HSE run on Cd2BaP2 in I4/mmm finished: theoretical lowest direct bandgap = 0.973 eV; vs measured: Cd2BaP2 (P-3m1): band gap 1.46 eV (powder, photoluminescence)
DFT-LDA run on rhombohedral perovskite BiAlO₃, +2.25% shear, axes [11̄00] and [112̄0] finished: theoretical lowest direct bandgap = 2.596 eV
HSE run on magnesium cadmium tungsten nitride MgCd₂WN₄ in I4̄2m, constrained to the MgZn₂WN₄ lattice finished: theoretical lowest direct bandgap = 3.921 eV
HSE run on magnesium cadmium sulfide MgCd₅S₆ in R3, constrained to the MgCd₅Se₆ lattice finished: theoretical lowest direct bandgap = 2.132 eV
HSE run on c-zirconium(IV) nitride in I4̄3d, (001) in-plane biaxial strain of -1% finished: theoretical lowest direct bandgap = 1.511 eV, strain energy = 3.008 meV/atom, mean biaxial stress (tension positive) = -4.662 GPa; vs measured: unstrained Zr3N4 (cubic Th3P4 type, I-43d): band gap 1.6 eV (direct; spectroscopy combined with theory, soft X-ray spectroscopy)
HSE run on Cd5S2Se3 in R-3m finished: theoretical lowest direct bandgap = 0.823 eV
GW (G₀W₀@PBEsol) run on LiSc2TaO6 in R3, +2.25% biaxial strain in the (0001) plane, other dimensions held finished: theoretical lowest direct bandgap = 6.242 eV
HSE run on indium gallium aluminum phosphide In₃GaAlP₅ in R3m, constrained to the In₃GaAlAs₅ lattice finished: theoretical lowest direct bandgap = 1.075 eV